Simulation summary

compound & space group & system & measured & theory & result \\
\hline
FeRbCs$_{2}$F$_{6}$ & I4/m & ferromagnetic (001) planes stacked antiferromagnetically & - & PBEsol & lattice constant a 6.472 Å; lattice constant c 9.228 Å; density 4.477 g/cm³; mean distance to the nearest neighbour 2.247 Å \\
NbU$_{2}$ & P6/mmm & - & - & r²SCAN & lattice constant a 4.821 Å; lattice constant c 2.836 Å; density 16.55 g/cm³; mean distance to the nearest neighbour 2.801 Å \\
stannite AZTS & - & - & a = 5.786, c = 10.829 Å (pirquitasite, stannite type); Ag2ZnSnS4 (pirquitasite, I-4): density = 4.822 g/cm³ (X-ray density, natural mineral) & r²SCAN & lattice constant a 5.481 Å; lattice constant c 12.18 Å; density 4.791 g/cm³; mean distance to the nearest neighbour 2.410 Å \\
Ti4CoCu8Al3 & P4/mmm & at 8 GPa & - & r²SCAN & lattice constant a 2.838 Å; lattice constant c 25.25 Å; density 6.856 g/cm³; mean distance to the nearest neighbour 2.509 Å \\
vacancy-ordered double perovskite cesium chlorostannate & - & - & a = 10.372 Å (cubic vacancy-ordered perovskite, powder XRD) & r²SCAN & lattice constant a 10.46 Å; density 3.469 g/cm³; mean distance to the nearest neighbour 2.731 Å; shortest distance from Sn to another atom 2.454 Å \\
C$_{4}$H$_{12}$F$_{4}$O$_{2}$S$_{2}$Sn$_{2}$ & P$\bar{1}$ & at 3 gigapascals & C4H12F4O2S2Sn2 (P-1): a = 5.672, b = 7.76, c = 7.88 Å (single crystal, 100 K, single-crystal X-ray diffraction, on the paper's own axes) & r2SCAN+D3(BJ) & lattice constant a 5.253 Å; lattice constant b 7.386 Å; lattice constant c 7.392 Å; density 3.035 g/cm³; mean distance to the nearest neighbour 1.381 Å; shortest distance from S to its first shell of neighbours 1.536 Å \\
ZnAgAu$_{2}$ & P4/mmm & - & - & r²SCAN & lattice constant a 2.957 Å; lattice constant c 7.565 Å; density 14.24 g/cm³; mean distance to the nearest neighbour 2.768 Å \\
Ni7Si & Fm-3m & +1.2% uniaxial strain along [111] & - & PBEsol & lattice constant a 6.938 Å; density 8.731 g/cm³; mean distance to the nearest neighbour 2.441 Å; shortest distance from Ni to its first shell of neighbours 2.441 Å; longest distance from Ni to its first shell of neighbours 2.465 Å; mean transverse strain -0.294 % \\